Q: What does PBEsol give for Pt2CuAl2 in P3m1, no. 156 (on the lattice of Ni2CuAl2)?
A: The D(E) averaged from about 0.2 eV below to about 0.2 eV above E_F is 0.399 states/eV per atom.

Q: What does GLLB-SC give for AlPO4 in I-4, no. 82?
A: The conduction-band effective mass is 0.61 mₑ.

Task: estimate the PBEsol result for Zn2SSe in F-43m.
Answer: formation energy -0.7 eV atom⁻¹

Q: What does PET-OMat-S (machine-learned potential) give for Na2HfMoO6 in R3, no. 146?
A: The mean atomic volume is 12 A^3/atom.

Task: estimate the TPSS result for Pr3InN in Pm-3m, no. 221.
Answer: computed VBM–CBM gap 0.0 eV

Task: estimate the PET-OMat-S (machine-learned potential) result for lithium niobate-type TiFeO3.
Answer: total energy with respect to the Cmcm structure -101.6 meV/atom

Q: What does PBE give for InGaPSb in Pmm2 (-1.6% biaxial strain in the (001) plane)?
A: The longest Sb bond length in the first coordination shell is 2.792 Å and the strain component in the direction normal to (001) is 1.459 %.

Task: estimate the PBE result for Ta3NbO10 in Amm2.
Answer: formation energy -2.8 eV atom⁻¹

Q: What does BLYP give for NaZnP in P6_3mc, no. 186?
A: The orientationally averaged effective hole mass (harmonic average) is 0.177 mₑ, the G_VRH is 17.29 GPa, the E_Hill is 44.00 GPa, the C11 is 98.36 GPa and the C12 is 25.14 GPa.

Task: estimate the LDA result for kesterite Ag2ZnSnS4 (remark: doubtful: it includes the strain energy of another functional's geometry).
Answer: formation energy -0.4 eV atom⁻¹

Q: What does PBEsol+D3 give for CaCd2As2 in P-3m1, no. 164 (-1.5% biaxial strain in the (0001) plane, other dimensions held) (remark: without LO-TO splitting)?
A: The highest-frequency Γ mode without LO–TO splitting is 204 cm^-1.

Task: estimate the r2SCAN+rVV10 result for ordered Mg0.75Zn0.25O in R-3m, no. 166.
Answer: G_VRH 113.8 GPa, E_Hill 280.9 GPa, C11 347.5 GPa, C12 95.72 GPa and C13 83.79 GPa

Task: estimate the r2SCAN result for InSb3S6 in R3m, no. 160.
Answer: conduction-band effective mass 0.23 mₑ

Task: estimate the r2SCAN result for B2 CoGa (+0.8% uniaxial strain along [111]).
Answer: D(E) averaged from about 0.2 eV below to about 0.2 eV above E_F 0.520 states/eV per atom, ⟨v_F⟩ 2.606 10⁵ m/s, energy relative to the unstrained structure 0.059 meV/atom and axial stress under uniaxial loading (tensile positive) 2.334 GPa

Q: What does rSCAN give for ordered Sn0.5Si0.5HfO4 in Pm, no. 6?
A: The computed VBM–CBM gap is 3.5 eV.

Q: What does PET-OMat-S (machine-learned potential) give for ordered Sn0.3Si0.7 in R3m, no. 160 (-2.4% biaxial strain in the (0001) plane, other dimensions held)?
A: The energy relative to the unstrained structure is 14.54 meV/atom and the mean in-plane stress (negative in compression) is -4.167 GPa.

Q: What does MACE-MPA-0 (machine-learned potential) give for FeSi-type RuSi (-2.25% biaxial strain in the (001) plane)?
A: The energy relative to the unstrained structure is 14.11 meV/atom and the mean in-plane stress (negative in compression) is -7.966 GPa.

Q: What does PET-MAD-S 1.6 (machine-learned potential) give for GeO2 in C222_1, no. 20 (-1% biaxial strain in the (001) plane)?
A: The energy relative to the unstrained structure is 0.720 meV/atom and the mean in-plane stress (negative in compression) is -0.707 GPa.

Q: What does AM05 give for ZnGeN2 in Pmn2_1, no. 31?
A: The mean atomic volume is 12 A^3/atom.
Measurements on ZnGeN2 (Pna21) find a volume of 11.40 Å³/atom (diffraction).

Task: estimate the r2SCAN result for MgBi2SnO6 in Cm.
Answer: orientationally averaged effective hole mass (harmonic average) 1.596 mₑ

Q: What does PBE give for breithauptite (NiSb) in P63/mmc?
A: The D(E) averaged from about 0.2 eV below to about 0.2 eV above E_F is 0.542 states/eV per atom, the ⟨v_F⟩ is 5.985 10⁵ m/s, the direction-averaged ω_p is 6.204 eV, the intraband plasma energy for polarisation parallel to the basal plane is 6.373 eV, the intraband plasma energy for polarisation parallel to the c axis is 5.853 eV and the direction-averaged resistivity scaling figure of merit (ρ_0λ) is 9.872 10⁻¹⁶ Ω m².

Q: What does r2SCAN+rVV10 give for ordered WTaSe3.5Te0.5 in P3m1, no. 156 (remark: doubtful: it includes the strain energy of another functional's geometry)?
A: The formation energy is -0.7 eV atom⁻¹.

Q: What does EAM (force field) give for C15 ZrFe2?
A: The compression modulus is 209 GPa.
In experiments on it, the bulk modulus is 148.2 GPa (longitudinal and transverse sound velocities).

Task: estimate the PBEsol result for NiCu in P-6m2, no. 187.
Answer: mean atomic volume 11 A^3/atom